Within r2SCAN, trigonal cadmium zinc oxide (CdZn5O6) (space group P3m1, no. 156) is found to have a calculated maximum gap around the Fermi energy of 0.605 eV and a calculated HOMO-LUMO gap of 0.605 eV.
A free-standing 2D crystal of platinum telluride (PtTe2) was studied in HSE06, where its calculated maximum gap around the Fermi energy equals 1.237 eV and its calculated HOMO-LUMO gap equals 1.237 eV.
A substitutional Cd impurity at the Ag site (Cd_Ag) in rhombohedral lithium silver fluoride (Li4AgF5) (space group R-3m, no. 166) (1-in-4 replacement) was studied in PBE, where its calculated maximum gap around the Fermi energy equals 1.824 eV and its calculated HOMO-LUMO gap equals 0.000 eV.
Within LDA, a substitutional P impurity at the S site (P_S) (site 3 of 3) in trigonal Sn2S3Se (space group P3m1, no. 156) (1-in-12 replacement) (remark: doubtful: the moment doesn't fit the electron count, so bands are partly filled on this k-mesh) is found to have a calculated maximum gap around the Fermi energy of 0.301 eV and a calculated HOMO-LUMO gap of 0.000 eV.
A neutral Zn vacancy (V_Zn) (site 3 of 4) in 8H-ZnS (48 atoms/cell) was studied in PBE+D3(BJ) (remark: doubtful: the moment doesn't fit the electron count, so bands are partly filled on this k-mesh), where its calculated maximum gap around the Fermi energy equals 1.872 eV and its calculated HOMO-LUMO gap equals 0.000 eV. In the lab, undoped ZnS (8H, P63mc) shows a band gap of 3.83 eV.
Within PBEsol, a neutral Nb vacancy (V_Nb) in monoclinic tantalum niobium oxide (TaNbO5) (space group P2/m, no. 10) (28 atoms/cell) is found to have a calculated maximum gap around the Fermi energy of 1.966 eV.
A neutral Te vacancy (V_Te) in tetragonal potassium lithium telluride (KLiTe) (space group P4/nmm, no. 129) (24-atom supercell at +1.5% (001) epitaxial strain) was studied in HSE06, where its calculated maximum gap around the Fermi energy equals 1.746 eV and its calculated HOMO-LUMO gap equals 1.197 eV.
A substitutional Ti impurity at the Fe site (Ti_Fe) in rhombohedral BiFeO3 (1-in-6 replacement) was studied in HSE06, where its calculated maximum gap around the Fermi energy equals 1.542 eV, its calculated HOMO-LUMO gap equals 0.481 eV, its total magnetic moment per cell equals 4 μ_B and its largest single-site spin moment (m_max) equals 3.992 μ_B.
Within PBE+D3(BJ), a neutral As vacancy (V_As) in cubic indium gallium arsenide (InGa3As4) (space group P-43m, no. 215) (32 atoms/cell) is found to have a calculated maximum gap around the Fermi energy of 0.466 eV and a calculated HOMO-LUMO gap of 0.000 eV. When In0.25Ga0.75As (alloy, F-43m) is measured, the band gap is 1.18 eV (film, strained on GaAs, optical measurement).
Within HSE06@PBE, a neutral Cd self-interstitial (Cd_i) in cubic RbCdF3 (space group Pm-3m, no. 221) (40 atoms/cell) is found to have a calculated maximum gap around the Fermi energy of 2.871 eV and a calculated HOMO-LUMO gap of 2.871 eV.
Within r2SCAN, a neutral Si-on-C antisite (Si_C) (site 3 of 4) in trigonal SnSi3C4 (space group P3m1, no. 156) ((0001) biaxial strain ε = -1.5% (indexed on the ordered crystal's axes), 32 atoms per cell) is found to have a calculated maximum gap around the Fermi energy of 0.556 eV and a calculated HOMO-LUMO gap of 0.556 eV.
A substitutional In impurity at the Si site (In_Si) (site 5 of 5) in monoclinic GeSi7 (space group C2/m, no. 12) (dopant: In, 7.14%) was studied in WC, where its calculated maximum gap around the Fermi energy equals 0.200 eV and its calculated HOMO-LUMO gap equals 0.000 eV.
A neutral Ga-on-Te antisite (site 2 of 3) in monoclinic GaTe (space group C2/m) (36-atom cell) was studied in PBE+D3, where its calculated maximum gap around the Fermi energy equals 0.312 eV and its calculated HOMO-LUMO gap equals 0.000 eV. Experimentally, undoped GaTe (monoclinic layered, C2/m) has a band gap of 1.66 eV (photoluminescence).
Within PBE, a neutral Al vacancy (V_Al) in tetragonal aluminum nitride (AlN) (space group I4/mmm, no. 139) (32-atom supercell at -2% (001) epitaxial strain) (remark: doubtful: the moment doesn't fit the electron count, so bands are partly filled on this k-mesh) is found to have a calculated maximum gap around the Fermi energy of 4.245 eV and a calculated HOMO-LUMO gap of 0.000 eV. As measured, undoped AlN (P63mc) has a band gap of 6.1 eV (direct).
Within rev-vdW-DF2, GeBiSbTe4 (space group R3m) is found to have a calculated maximum gap around the Fermi energy of 0.247 eV and a calculated HOMO-LUMO gap of 0.247 eV. As measured, GeBiSbTe4 (trigonal, R-3m) has a band gap of 0.2 eV.
As substituting for Si (next to 4 Si) in Ge2Si5C (space group I-4) (1 in 20) was studied in PBE, where its calculated maximum gap around the Fermi energy equals 0.249 eV and its calculated HOMO-LUMO gap equals 0.000 eV.